DFT (r2SCAN) run on Mn₂Fe₃Ga₃ in Cm, monoclinic, neutral Mn vacancy (V_Mn) finished: total magnetic moment difference (cell with one vacancy minus perfect cell) = 3.62 μ_B
r2SCAN+rVV10 run on BiIn₂Te₃ in Immm, orthorhombic finished: calculated density = 7.23 g/cc, signed distance to the hull of all other phases (positive above) = 59 meV atom⁻¹, cohesive energy (E_coh) = 2.87 eV atom⁻¹, D(EF) = 0.46 per eV per atom
the study of doping limits (r2SCAN, against HSE06's band edges) run on La2CuInS5 in Pnma finished: upper limit of the Fermi level under n-type doping, measured down from the CBM = 0.357 eV, E_pin(p-type) − E_VBM = 0.08 eV
DFT (r2SCAN) run on Y₄ZnN₃ in P6₃/mmc, hexagonal finished: calculated density = 5.60 g/cc, signed distance to the hull of all other phases (positive above) = 97 meV atom⁻¹, cohesive energy (E_coh) = 5.51 eV atom⁻¹, D(EF) = 0.28 per eV per atom
DFT (r2SCAN) run on MnCo₂Ga₄(112̄0) surface in R3̄m, rhombohedral finished: work function = 4.67 eV
an optimally tuned hybrid (PBE-based) run on alumotantite (aluminum tantalate) finished: tuned short-range Hartree–Fock exchange fraction = 27.1 %, position variance ⟨r²⟩ − ⟨r⟩² of the tuning Wannier function = 1.00 Å²
r2SCANh run on La₂₄Ga₇TiO₄₈ in Cm, monoclinic (remark: the magnetic order is undecided) finished: net magnetization = 0.01 μB per atom
DFT (r2SCAN) run on Hg₂InSb₅ in Cm, monoclinic finished: net magnetization = 0.00 μB per atom
DFT (r2SCAN) run on Zr₆CoAl₂(101̄0) surface in P6̄2m, hexagonal finished: surface energy per unit area = 1.88 J/m²
DFT (LDA) run on Heusler Fe₂VGa finished: shear modulus = 137 GPa, elastic modulus = 351 GPa
r2SCAN+rVV10 run on ZnSb₄(NH₃)₆S₇(010) surface in P1̄, triclinic finished: depth of the conduction band minimum below the vacuum level in semilocal DFT = 3.51 eV, ionization energy (IE) calculated with a semilocal XC functional = 5.56 eV
DFT (r2SCAN) run on La₃AlTe₆ in Cmc2₁, orthorhombic finished: compression modulus = 38 GPa
HSE06+D3 run on GaSb (gallium antimonide) finished: calculated direct band gap = 1.11 eV, calculated density = 5.75 g/cc [experiment: band gap 0.7 eV (zincblende, 300 K), density 5.6137 g/cm³ (single crystal, 298 K)]
DFT (r2SCAN) run on CoSi₃₅C₃₆ in P3m1, trigonal (remark: the magnetic order is undecided) finished: net magnetization = 0.01 μB per atom
DFT (r2SCAN) run on Hf₂Ni₃Al₅ in Cmc2₁, orthorhombic finished: calculated density = 7.47 g/cc, signed distance to the hull of all other phases (positive above) = 53 meV atom⁻¹, cohesive energy (E_coh) = 5.07 eV atom⁻¹, D(EF) = 0.37 per eV per atom
the study of a defect (r2SCAN+rVV10, along one configuration coordinate) run on GeSe₂ (germanium diselenide) in Fdd2, orthorhombic, Bi at the Ge position (Bi_Ge) finished: FWHM of the defect emission band at 300 K = 0.30 eV, total Huang-Rhys (HR) factor of the defect centre = 14.9